CaSi2O5 (P-1): theory against experiment

Formation energy. Calculations give -3.183 eV/atom with r2SCAN+rVV10, -2.974 eV/atom with HSE, -3.173 eV/atom with r2SCAN+D3(BJ), -2.97 eV/atom with GGA-PBEsol, -3.018 eV/atom with MACE-MPA-0 (machine-learned potential) and -3.119 eV/atom with r²SCAN. In the lab it is -2483 kJ/mol, or -3.217 eV per atom (formation enthalpy, by high-temperature oxide melt calorimetry).